Calculated properties

rock-salt niobium nitride by PBEsol -> length of lattice vector a 4.371 angstrom, crystallographic density Dx 8.501 g/cm³, mean NN distance 2.186 angstrom, shortest N nearest-neighbour distance 2.186 angstrom, largest N–ligand distance in the first coordination shell 2.186 angstrom; vs measured: a = 4.389 Å (diffraction), density = 8.36 g/cm³ (cubic, theoretical density)
In4SeS3 (space group P3m1, trigonal) by GW (G0W0 from PBE) -> theoretical VBM–CBM gap 1.35 eV
cubic perovskite strontium titanate by PBE -> average volume per atom 12.3 Å3/atom; vs measured: volume = 11.91 Å³/atom (diffraction)
yttrium niobate (space group P-4m2, tetragonal) by PBE (remark: doubtful: it includes the strain energy of another functional's geometry) -> formation energy per atom -2.93 eV/atom
lanthanum aluminate (space group I4/mcm, tetragonal) by PBEsol (remark: without LO-TO splitting) -> highest phonon wavenumber at q = 0 (without LO–TO splitting) 756 1/cm
Zn5Mg2O7 (space group Cm, monoclinic), +2.4% biaxial strain parallel to (001) by SevenNet-0 (machine-learned potential) -> average volume per atom 12.7 Å3/atom
SnMgNa2 (space group P63/mmc, hexagonal), [0001] axis strained uniaxially by +1% by MACE-MPA-0+D3(BJ) (machine-learned potential) (remark: without LO-TO splitting) -> highest phonon wavenumber at q = 0 (without LO–TO splitting) 234 1/cm
BiTl2SbSe4 (space group C2/m, monoclinic), +2% biaxial strain parallel to (010) by r2SCAN (remark: doubtful: the gap is so narrow that the bands may be crossed or inverted) -> theoretical smallest valence-to-conduction band gap at the same k-point 0.111 eV
AlB2-type tantalum diboride (space group P6/mmm, hexagonal), same cell size and shape as MoB2 by r2SCAN -> bulk modulus B 371 GPa; vs measured: TaB2 (AlB2-type hexagonal, P6/mmm): bulk modulus = 336.3 GPa (powder, equation of state from high-pressure X-ray diffraction)
Cd4SbB3O10 (space group Cm, monoclinic), -3% biaxial strain parallel to (010) by MACE-MPA-0 (machine-learned potential) -> average volume per atom 12.3 Å3/atom
MoSeTe (space group P-6m2, hexagonal) by GLLB-SC -> electron effective mass 0.68 m_e
MnCrB8 (space group C2/m, monoclinic) by PBE -> average DOS within approximately ±0.2 eV of the Fermi level 0.168 states/eV per atom, spin polarization near the Fermi level 29.36 %, maximum spin magnetic moment on a single atom 0.571 μ_B
Rb3Cs3O2Br2 (space group Fmmm, orthorhombic) by PBE -> length of lattice vector a 11.16 angstrom, lattice parameter b 11.48 angstrom, unit cell dimension c 11.79 angstrom, crystallographic density Dx 3.721 g/cm³, mean NN distance 3.081 angstrom, shortest Br nearest-neighbour distance 4.004 angstrom
GaSc2N3 (space group Immm, orthorhombic) by PET-OMAD-S+D3(BJ) (machine-learned potential) -> average volume per atom 10.4 Å3/atom
Cu3Sr2O4Br2 (space group I4/mmm, tetragonal), [001] axis strained uniaxially by +1% by SevenNet-l3i5 (machine-learned potential) -> elastic strain energy 0.196 meV atom⁻¹, axial stress under uniaxial loading (tensile positive) 0.328 GPa
CoSbO3 (space group P4mm, tetragonal) by LDA -> maximum spin magnetic moment on a single atom 2.472 μ_B
Mo2Co (space group Fm-3m), at 4.5 GPa by LDA -> average volume per atom 14.6 Å3/atom
SnRuPb2O6 (space group C2/m, monoclinic) by PBE -> theoretical VBM–CBM gap 0.00 eV
WRu11 (space group R32) by GFN1-xTB (tight binding) -> bulk modulus B 220 GPa
IrRu (space group P-6m2, hexagonal) by SevenNet-l3i5 (machine-learned potential) -> formation energy per atom -0.03 eV/atom
Re2S3Te (space group P3m1) by PBE+D3(BJ) -> formation energy per atom -0.24 eV/atom
V2CdBa3O9 (space group P-3m1, trigonal) by PBE -> average volume per atom 13.8 Å3/atom
HgSiN2 (space group P3m1, trigonal), P = 5 GPa by r2SCAN (remark: doubtful) -> average DOS within approximately ±0.2 eV of the Fermi level 0.055 states/eV per atom
beryllium oxide (space group P42/mnm, tetragonal) by LDA -> ε∞ (isotropic average) 3.022, mean long-wavelength refractive index 1.738, optical birefringence (extraordinary minus ordinary) -0.014; vs measured: BeO (P63mc): electronic permittivity = 2.93 (infrared Lorentz oscillator parameter), size of the birefringence = 0.014 (single crystal); BeO (hexagonal, P63mc): refractive index = 1.719 (293 K)